PBEsol predicts that BaSrZr2O6 [Fmm2] (remark: doubtful: the cells may differ in a second way, such as a distortion that only some of them made, so their differences needn't come from the stated change) has an energy difference ΔE with respect to the Pmm2 ordered configuration of -12.53 meV per atom. Tersoff (force field) predicts that bromellite (BeO) (biaxial ε_∥ = +0.8%, (10-10) plane) has a volume of 8 A^3/atom. In experiments on unstrained BeO (P63mc), the volume is 6.90 Å³/atom (diffraction). SevenNet-0 (machine-learned potential) gives TaAlO4 [C2/m] (-3% biaxial (001) strain at constant perpendicular cell length) a strain energy of 31.32 meV per atom and an average in-plane normal stress (+ tensile, − compressive) of -14.86 GPa. MACE-MPA-0 (machine-learned potential) gives GeHf2N4 [Pm] a bulk modulus of 92 GPa. r2SCAN gives CrTaN2 [Pmm2] (at the lattice parameters of TaWN2) a net spin moment of 0.4 Bohr magnetons per atom. PBE+U gives Nb2VCoO8 [Cmm2] a max. atomic spin moment m_s of 2.700 Bohr magnetons. PET-MAD-S 1.6 (machine-learned potential) predicts that Ge6SSe3Te2 [C2/m] has a volume of 24 A^3/atom. PBE+D4 gives Ga4PAs2Sb [Pmm2] (remark: doubtful: it includes the strain energy of another functional's geometry) an enthalpy of formation of -0.2 eV per atom. PBEsol gives Cu2OSe [P-4m2] (+4.5% shear strain between [100] and [001]) an electronic density of states near the Fermi level (within about 0.2 eV) of 0.438 states/eV per atom and a mean magnitude of the group velocity on the Fermi surface of 4.703 10⁵ m/s. PBE gives AlVO4 [I-4m2] (+0.5% biaxial strain in the (100) plane) (remark: doubtful) an orientationally averaged effective hole mass (harmonic average) of 1.969 m0. PBE+D2 gives cubic Rb2Te a low-frequency dielectric constant of 5. PBEsol gives Nb5Ta3N8 [Pm] (at 16 GPa) a volume of 10 A^3/atom. PBEsol predicts that a two-dimensional structure of PtHfSe4 has an electron affinity (EA) of 4.9 eV. PBEsol gives Al4HfZrC5 [R3m] a volume of 12 A^3/atom. PBE predicts that GeSiC2 [P6_3mc] (remark: without LO-TO splitting) has a top zone-centre optical mode of 860 1/cm. SevenNet-l3i5 (machine-learned potential) predicts that Si5C3Ge2 [P3m1] has a bulk modulus of 96 GPa. PBEsol gives Sn8Cu3Au5 [P-3m1] an enthalpy of formation of -0.2 eV per atom. PBEsol predicts that Zn2GeSiN4 [Pc] (biaxial ε_∥ = +3%, (010) plane) has a cell length a of 5.263 angstrom, a lattice constant b of 5.245 angstrom, a lattice parameter c of 8.365 angstrom, a mass density of 5.311 g/cm^3, an average nearest-neighbor distance ⟨d_NN⟩ of 1.854 angstrom and a minimum first-shell coordination distance d_min of Zn of 2.058 angstrom. PBEsol predicts that BaHfN2 [R3m] (-1.2% biaxial strain in the (0001) plane) has a cell length a of 3.592 angstrom, a lattice parameter c of 20.44 angstrom, a mass density of 7.503 g/cm^3, an average nearest-neighbor distance ⟨d_NN⟩ of 2.124 angstrom, a minimum first-shell coordination distance d_min of Ba of 2.477 angstrom and a longest Ba–X distance (X = first-shell neighbor) of 2.477 angstrom. LDA predicts that Ni3Zn [Pm-3m] has a bulk modulus of 224 GPa. rev-vdW-DF2 gives SnSi2 [I4/mmm] a theoretical band gap E_g of 0.0 eV. PBE gives SnCdPtCa [Amm2] (biaxial ε_∥ = +3%, (010) plane) an electronic density of states near the Fermi level (within about 0.2 eV) of 0.390 states/eV per atom. r2SCAN predicts that B2NP [P-4m2] (remark: without LO-TO splitting) has a top zone-centre optical mode of 922 1/cm. PBEsol predicts that rock-salt HfN [Fm-3m] has a volume of 11 A^3/atom. As measured, it has a volume of 11.53 Å³/atom (diffraction). LAK gives NaCs2Cl3 [P-3m1] a volume of 34 A^3/atom. SCAN predicts that Na3YCl6 [R-3] (remark: doubtful: it includes the strain energy of another functional's geometry) has an energy difference ΔE with respect to the P21/c phase of 3.67 meV per atom. PBEsol predicts that HgCd3S4 [P3m1] (at the lattice parameters of Cd3HgSe4) (remark: without LO-TO splitting) has a top zone-centre optical mode of 243 1/cm. PBE gives W2MgCdO8 [P2] (remark: doubtful) an orientationally averaged effective hole mass (harmonic average) of 2.442 m0. PBEsol predicts that ZnMgO2 [R-3m] (-1% axial strain in the [0001] direction) (remark: without LO-TO splitting) has a top zone-centre optical mode of 539 1/cm. PBE gives LiBr [P6_3/mmc] a volume of 21 A^3/atom. In experiments on LiBr (Fm-3m), the volume is 20.81 Å³/atom (diffraction). EAM (force field) gives Ti2W [I4/mmm] (biaxial ε_∥ = +1.5%, (001) plane) a volume of 17 A^3/atom. PBEsol predicts that Ti2N2S [Cmc2_1] (remark: doubtful) has an orientationally averaged effective hole mass (harmonic average) of 1.544 m0.